DFT results

r²SCAN+rVV10 predicts that Fe2PtNiB2 in Fmm2 has a net spin moment of 0.88 Bohr magnetons per atom. PBE gives PbZnS2 in R-3m (remark: doubtful: the gap is so narrow that the bands may be crossed or inverted) a theoretical minimum direct band gap of 0.972 eV. PBEsol gives Ga8PAs6Sb in Pmm2 (-1% biaxial strain in the (001) plane) an electron effective mass m* of 0.03 m_e. LDA gives SnSiO4 in Cmmm a theoretical E_gap of 1.98 eV. PBEsol predicts that CaFeF4 in I4/mcm has a highest spin moment of any atom of 3.339 μB. r²SCAN+SOC predicts that cubic SrSnO3 in Pm-3m (at 8 GPa) has an electron effective mass m* of 0.25 m_e. LDA predicts that ZrS2 in P-3m1 (remark: doubtful: it includes the strain energy of another functional's geometry) has an energy per atom referenced to the P42/nmc structure of -161.3 meV atom⁻¹. PBEsol gives Na4CuPdF8 in P-1 (-0.8% biaxial strain in the (100) plane) a highest spin moment of any atom of 0.695 μB, a strain energy Es of 0.326 meV atom⁻¹ and a direction-averaged in-plane stress σip (positive for tension) of -0.489 GPa. PBE predicts that MnCuZnAl in P4mm (at 4 GPa) has a lattice parameter a of 2.735 Å, a unit-cell parameter c of 6.841 Å, a density of 6.844 g/cm^3, a mean nearest-neighbour distance of 2.572 Å, a shortest Al–neighbor distance in the first coordination shell of 2.568 Å and a longest Al–neighbour distance in the first coordination sphere of 2.735 Å. PBE0@PBE predicts that 14H-SiC (+1% biaxial strain in the (0001) plane) has a theoretical E_gap of 3.34 eV. Measurements on unstrained SiC (phase not stated) find a band gap of 3.2 eV. r2SCAN predicts that MgB2SnO6 in R-3 has a cell volume per atom of 9.6 Å³ per atom. Experiment gives it a volume of 9.55 Å³/atom (diffraction). PBE gives Ag2TaNbO6 in R-3 a cell volume per atom of 12.4 Å³ per atom. r2SCAN predicts that MgZnHgTe3 in Imm2 (+1% biaxial strain in the (001) plane) has a hole conductivity effective mass (directional harmonic mean) of 0.248 m_e, a strain energy Es of 0.985 meV atom⁻¹ and a direction-averaged in-plane stress σip (positive for tension) of 0.463 GPa. PBE predicts that an isolated sheet of BiVBr6 (+3% uniaxial strain along a shortest lattice vector, other dimensions held) has a net spin moment of 0.25 Bohr magnetons per atom. optB88-vdW gives WMo2C3 in P-6m2 (-2% uniaxial strain along [1-100]) a density of states within about 0.2 eV of the Fermi energy of 0.196 states/eV per atom. PBE predicts that BaCaCd4Sb4 in P2/m (+4.5% uniaxial strain along [010]) has a lattice parameter a of 7.824 Å, a unit-cell parameter b of 5.023 Å, a unit-cell parameter c of 8.167 Å, a density of 5.764 g/cm^3, a mean nearest-neighbour distance of 3.014 Å and a shortest Ca–neighbor distance in the first coordination shell of 3.345 Å. PBEsol predicts that an isolated sheet of ZnCdP2S6 (+2% biaxial strain in its plane) has a theoretical E_gap of 1.76 eV. r2SCAN gives wurtzite CdSe in P63mc (-2.4% biaxial strain in the (0001) plane) a cell volume per atom of 28.2 Å³ per atom. Experiment gives unstrained CdSe (P63mc) a volume of 28.05 Å³/atom (diffraction). LDA gives InCo in Pm-3m a net spin moment of 0.10 Bohr magnetons per atom. PET-OMat-S+D3(BJ) (machine-learned potential) predicts that cubic InP in F-43m (-1% biaxial strain in the (001) plane) has a strain energy Es of 1.375 meV atom⁻¹ and a direction-averaged in-plane stress σip (positive for tension) of -0.857 GPa. PBE gives Sr2HfSnO6 in I4/m a density of 6.822 g/cm^3, a mean nearest-neighbour distance of 2.190 Å, a lattice parameter a of 5.771 Å, a unit-cell parameter c of 8.311 Å and a ⟨d⟩ from the Hf site to its 6 NNs of 2.084 Å. PBEsol gives a sheet of ZrTe2 a density of states within about 0.2 eV of the Fermi energy of 0.319 states/eV per atom. WC predicts that AlIn3As4 in P-43m (remark: without LO-TO splitting) has a highest phonon wavenumber at q = 0 (without LO–TO splitting) of 328 1/cm. PBEsol gives TiO2 in Pnma (+4.5% biaxial strain in the (010) plane, other dimensions held) a strain energy Es of 48.12 meV atom⁻¹ and a direction-averaged in-plane stress σip (positive for tension) of 10.16 GPa. HSE06+D3(BJ) predicts that cubic AlBiO3 (at 10 GPa) has a theoretical minimum direct band gap of 2.978 eV. PBEsol gives alpha-GeTe in R3m (+0.8% biaxial strain in the (0001) plane) (remark: without LO-TO splitting) a highest phonon wavenumber at q = 0 (without LO–TO splitting) of 119 1/cm. As measured, unstrained GeTe (rhombohedral ferroelectric, R3m) has a highest zone-centre phonon of 127 cm⁻¹ (Raman scattering). rev-vdW-DF2 gives HfPtS4 in P2/m a ΔHf of -1.02 eV/atom. WC predicts that CuPt-ordered InGaP2 has an electron effective mass m* of 0.08 m_e. In the lab, InGaP2 (partially ordered, R3m) shows an electron mass of 0.08 m_e (film, from linear shift of interface free-electron to acceptor line in GaAs/InGaP2 heterostructure, magneto-photoluminescence). HSE06@PBE gives Cd4S3Se in P3m1 (at 4 GPa) a theoretical minimum direct band gap of 1.718 eV. r²SCAN+rVV10 predicts that HfWTi2O8 in Cmm2 has a density of states within about 0.4 eV of the Fermi energy of 0.273 states/eV per atom, a spin polarisation of the electronic states near the Fermi level of 69.79 % and a highest spin moment of any atom of 0.949 μB. PET-OMAD-S (machine-learned potential) predicts that HfMoN2 in P-3m1 has a lowest zone-center optical phonon frequency (negative if imaginary) of 133.7 1/cm. GFN1-xTB (tight binding) gives Ga2AlP3 in P3m1 (-2% uniaxial strain along [0001]) a cell volume per atom of 21.9 Å³ per atom.